DFT results

crystal & symmetry & case & functional & remark & result & lab value \\
\hline
Ti3VAl2C2 & P3m1 & - & TPSS & - & DOS near E$_{F}$ (about ±0.2 eV) 0.421 states/eV per atom & - \\
bcc Na & - & - & revPBE & - & DOS near E$_{F}$ (about ±0.2 eV) 0.452 states/eV per atom; Fermi velocity averaged over the Fermi surface 11.02 10⁵ m/s; Drude plasma energy ħω_p averaged over directions 6.040 eV; directionally averaged resistivity–mean free path product 14.56 10⁻¹⁶ Ω m² & plasma energy = 5.71 eV (bcc, optical) \\
Ba$_{2}$O$_{5}$Zn$_{3}$ & Immm & 4 GPa & DFT-PBE & - & cell volume per atom 14.4 A^3/atom & - \\
SbVSe4 & - & sheet, -0.8% uniaxial strain in its plane, at right angles to a shortest lattice vector & DFT-PBEsol & doubtful & electron spin polarization in an energy window around E$_{F}$ 28.31 % & - \\
NbWS2Te2 & P3m1 & +0.5% uniaxial strain along [1-100] & PBE+D3(BJ) & - & cell volume per atom 21.5 A^3/atom & - \\
CaF2-type CoSi$_{2}$ & - & - & SCAN & - & DOS near E$_{F}$ (about ±0.2 eV) 0.317 states/eV per atom; Fermi velocity averaged over the Fermi surface 8.052 10⁵ m/s & - \\
AlN$_{2}$Sc & P3m1 & 3 GPa & GW (G0W0 from PBEsol) & - & computed bandgap 4.25 eV & - \\
Cu$_{2}$In$_{3}$Pd & R3m & 4 GPa & DFT-PBE & - & computed bandgap 0.00 eV & - \\
Ti2SnO6 & C2 & +1% biaxial strain in the (001) plane & DFT-r2SCAN & - & ΔE vs. the undeformed cell -0.127 meV atom⁻¹; mean in-plane stress σ$_{∥}$ (positive = tensile) 0.263 GPa & - \\
Mn$_{4}$Se$_{3}$Te & - & two-dimensional (2D) nanosheet, uniaxial ε = -0.75% along the shortest lattice translation & WC & - & DOS near E$_{F}$ (about ±0.2 eV) 0.459 states/eV per atom; electron spin polarization in an energy window around E$_{F}$ 43.36 %; highest spin magnetic moment among all atomic sites 1.527 Bohr magnetons & - \\
Sc2YAlO6 & R3 & - & DFT (LDA) & - & average electron effective mass 1.64 m_0 & - \\
orthorhombic NiGe & Pnma & - & DFT-PBEsol & - & cell volume per atom 13.1 A^3/atom & volume = 13.40 Å³/atom (diffraction) \\
Ag$_{3}$P & P6$_{3}$/mmc & - & SevenNet-l3i5 (machine-learned potential) & - & minimum optical phonon frequency ω$_{min}$ at the Γ point (imaginary modes negative) -93.97 cm^-1 & - \\
MnNi$_{5}$Pt$_{6}$ & P4/mmm & - & vdW-DF-cx & - & net spin moment 0.78 μ_B/atom & - \\
PbCr2SiO6 & P4mm & on the lattice of PbCr2GeO6 & rev-vdW-DF2 & - & average nearest-neighbour interatomic distance 1.903 Å; ⟨d⟩ from the Si site to its 4 NNs 2.110 Å & - \\
corundum O$_{3}$V$_{2}$ & - & -2% isotropic strain within the (10$\bar{1}$0) plane & DFT-PBEsol & - & cell volume per atom 9.2 A^3/atom & unstrained O3V2 (R-3c): volume = 9.88 Å³/atom (diffraction) \\